We ran r²SCAN on SrAgRhH6 (strontium silver rhodium hydride) (F-43m) and found that its density is 5.293 g/cm3, its mean distance to the closest neighbouring atom is 1.859 Å, its unit-cell parameter a is 7.256 Å and its average of the 12 shortest interatomic distances from the Sr site is 2.570 Å. We ran HSE06+D3(BJ) on ordered In0.5Ga0.5S (R3m) ((0001) plane strained biaxially by -3%) and found that its theoretical Eg is 2.5 eV. We ran HSE06 on ScInS2 (scandium indium sulfide) (P63/mmc) ((0001) plane strained biaxially by -1.5%) and found that its relative change in the (0001) interplanar spacing is 0.712 %. When ordered Mg1.5Zn0.5SiO4 (R-3m) is calculated with r²SCAN, the unit-cell parameter a is 5.736 Å, the c is 13.90 Å, the density is 4.056 g/cm3 and the mean distance to the closest neighbouring atom is 1.778 Å. We ran PET-OMAD-S (machine-learned potential) on Ti3Al (Pmmn) and found that its V/N is 16 Å3/atom. In the lab, Ti3Al (P63/mmc) shows a volume of 16.72 Å³/atom (300 K, diffraction). When CuZnAl4 intermetallic (I41/amd) is calculated with GGA-PBEsol, the density of states within about 0.4 eV of the Fermi energy is 0.271 states/eV per atom, the Voigt–Reuss–Hill shear modulus is 51.60 GPa, the VRH Young's modulus is 129.5 GPa, the elastic stiffness c11 is 136.3 GPa, the elastic stiffness c12 is 59.29 GPa and the elastic stiffness c13 is 66.10 GPa. When Sc2TiTe4 (scandium titanium telluride) (Cmmm) is calculated with r²SCAN, the V/N is 28 Å3/atom. When In5Ga2AsSb6 (R3m) is calculated with r²SCAN (remark: without LO-TO splitting), the top zone-centre optical mode is 238 cm^-1. When LaAg5 (F-43m) is calculated with HSE06, the wavenumber of the lowest-lying optical phonon at the Brillouin zone centre (negative if imaginary) is 56.01 cm^-1. We ran LDA on CuGe2Sb3 (Cm) and found that its density of states within about 0.4 eV of the Fermi energy is 0.204 states/eV per atom. When Nb2AlC (niobium aluminum carbide) (R3m) is calculated with PET-OMat-S (machine-learned potential) (remark: without LO-TO splitting), the top zone-centre optical mode is 630 cm^-1. When Cs5CuSbAs (R3m) is calculated with GGA-PBEsol, the theoretical minimum direct band gap is 1.228 eV. When BaPtCdSn2 intermetallic (Imm2) is calculated with r²SCAN, the E_form is -0.7 eV atom⁻¹. We ran r²SCAN on YTlPbI6 (yttrium thallium lead iodide) (P312) and found that its V/N is 47 Å3/atom. When MgTaPt2 intermetallic (Pmm2) is calculated with GGA-PBEsol, the wavenumber of the lowest-lying optical phonon at the Brillouin zone centre (negative if imaginary) is 59.55 cm^-1, the EPC constant λ is 0.583 and the electron MFP at 300 K is 5.747 nm. We ran MACE-MPA-0 (machine-learned potential) on YAuNi intermetallic (Imma) and found that its K0 is 94 GPa. We ran HSE06 on Ta3W4Ti intermetallic (Pmm2) and found that its density of states within about 0.2 eV of the Fermi energy is 0.706 states/eV per atom. When Sc2Ni2Zn intermetallic (Immm) is calculated with r2SCAN+rVV10 (remark: doubtful: it includes the strain energy of another functional's geometry), the E_form is -0.5 eV atom⁻¹. We ran HSEsol on GaAl3N4 (Amm2) (-0.5% biaxial strain in the (001) plane) and found that its theoretical Eg is 4.3 eV. Experiment gives Al0.75Ga0.25N (alloy, wurtzite, P63mc) a band gap of 5.25 eV (film, 300 K, deep-UV photoluminescence). When chalcopyrite AgAlTe2 (P = 4 GPa) is calculated with GGA-PBEsol, the wavenumber of the lowest-lying optical phonon at the Brillouin zone centre (negative if imaginary) is 15.80 cm^-1, the κl,avg (300 K) is 0.948 W m⁻¹ K⁻¹, the κL perpendicular to c at 300 K is 0.986 W m⁻¹ K⁻¹, the c-axis component of the lattice thermal conductivity tensor at 300 K is 0.872 W m⁻¹ K⁻¹ and the orientation-averaged phonon thermal conductivity at 300 K for isotopically pure material is 0.952 W m⁻¹ K⁻¹. We ran GGA-PBEsol on ordered Sn0.75Ge0.25Se (Cm) (P = 1.5 GPa) and found that its unit-cell parameter a is 15.34 Å, its lattice parameter b is 3.780 Å, its c is 10.90 Å, its density is 5.462 g/cm3, its mean distance to the closest neighbouring atom is 2.648 Å and its shortest Se nearest-neighbour distance is 2.545 Å. When ordered In0.25Ga0.75Sb0.25As0.75 (Pm) is calculated with r²SCAN, the density is 5.438 g/cm3, the mean distance to the closest neighbouring atom is 2.510 Å, the unit-cell parameter a is 5.897 Å, the lattice parameter b is 4.166 Å, the c is 8.336 Å and the β angle of the conventional unit cell is 90.12 °. We ran MACE-MPA-0+D3(BJ) (machine-learned potential) on ordered KSi0.5Ge0.5H3 (Pm) and found that its wavenumber of the lowest-lying optical phonon at the Brillouin zone centre (negative if imaginary) is 71.53 cm^-1. We ran PBEsol+SOC on wurtzite CdSe (P63mc) (under +3.38% shear between [1-100] and [0001]) and found that its theoretical Eg is 0.3 eV. In the lab, unstrained CdSe (hexagonal, P63mc) shows a band gap of 1.7 eV.